First-principles data

compound	space group	case	experiment	functional	remark	result
CuTi2P3	P-4m2, #115	-	-	DFT-PBEsol	-	volume 14.0 Å³ per atom
NbVW	P-3m1, #164	-	-	DFT-r2SCAN	-	density of states within about 0.4 eV of the Fermi level 1.073 states/eV per atom; highest zone-centre vibration of the computed cell 273.2 cm⁻¹; energy of mixing from V2W and Nb2W in the P-3m1 structure 31.28 meV/atom
Co6In2CN	Fm-3m, #225	-	-	DFT (LDA)	doubtful	formation energy -0.20 eV per atom
PdGa5	P-62m, #189	-	PdGa5 (I4/mcm): band gap = 0 eV (a metal, no gap)	HSE03	-	computed band gap 0.00 eV
InAl2GaBAs5	Cm, #8	biaxially strained by +1% in the (001) plane	-	DFT-r2SCAN	-	energy relative to the unstrained cell 1.834 meV/atom; mean in-plane stress, positive in tension 1.328 GPa
RbK2InCl4	P2/m, #10	biaxially strained by -0.75% in the (001) plane	-	DFT (LDA)	-	computed smallest direct gap 3.332 eV
CuMnAs	P4/nmm	-2% biaxial strain in the (001) plane	CuMnAs (tetragonal Cu2Sb type, P4/nmm): ordered moment = 3.6 μB (film, for Mn, 300 K, neutron diffraction)	BLYP	not the ground state	density of states within about 0.2 eV of the Fermi level 0.662 states/eV per atom; spin polarisation near the Fermi level -14.85 %; largest spin moment on one atom 2.475 μB
CuAuZnPbSe4	I-4, #82	-	-	PET-MAD-S 1.6 (machine-learned potential)	-	elastic constant C44 23.06 GPa; Poisson's ratio (Hill average) 0.369; longitudinal speed of sound in a polycrystal 3.228 km/s; transverse speed of sound in a polycrystal 1.470 km/s; elastic Debye temperature 167.7 K
Mo2Zn	P-3m1	-	-	HSE03	-	computed band gap 0.00 eV
LaYCu2	P4/mmm, #123	-	-	DFT-PBEsol	-	formation energy -0.15 eV per atom
Zr2CN	R-3m	-	-	DFT (LDA)	-	computed band gap 0.00 eV
Sn3Pt2S8Se2	P3m1	-1.5% uniaxial strain along [11-20], other dimensions held	-	DD-r2SCANH	-	computed band gap 1.20 eV
Ti3MoC2N2	Cmmm	-	-	optB88-vdW	-	density of states within about 0.2 eV of the Fermi level 0.355 states/eV per atom
γ-P3N5	-	-	-	DFT-PBEsol	without LO-TO splitting	highest zone-center phonon frequency 1164 cm⁻¹
Sc6InBi2S3	C2/m, #12	-	-	DFT-HSE06	-	formation energy -1.31 eV per atom
Zn3SeC3	P-6m2	-	-	DFT-r2SCAN	-	computed band gap 0.00 eV